First-principles data

According to DFT (r2SCAN), monoclinic Ba3PdGa2 in C2/c has a cell volume per atom of 33.7 A^3/atom.
At the r2SCAN+U+rVV10 level, monoclinic MnFeCl5 in C2/c shows a cell volume per atom of 25.9 A^3/atom.
At the r2SCAN+rVV10 level, Tl2PaBr4Cl2 in C2/m shows a cell volume per atom of 32.7 A^3/atom.
At the DFT (r2SCAN) level, rhombohedral Rb2CdHf3O8 in R3m shows a cell volume per atom of 17.8 A^3/atom.
According to DFT (r2SCAN), Y3Ni7P4 in C2/m has a cell volume per atom of 14.0 A^3/atom.
According to DFT (r2SCAN), rhombohedral Y6TeS12 in R-3 has a cell volume per atom of 23.9 A^3/atom.
According to r2SCAN+rVV10, orthorhombic C5H7Cl2N5O in Pnma has a cell volume per atom of 10.6 A^3/atom. In experiments on it, the volume is 10.86 Å³/atom (100 K, diffraction).
At the DFT (r2SCAN) level, trigonal EuMn2P2 in P-3m1 shows a cell volume per atom of 19.9 A^3/atom.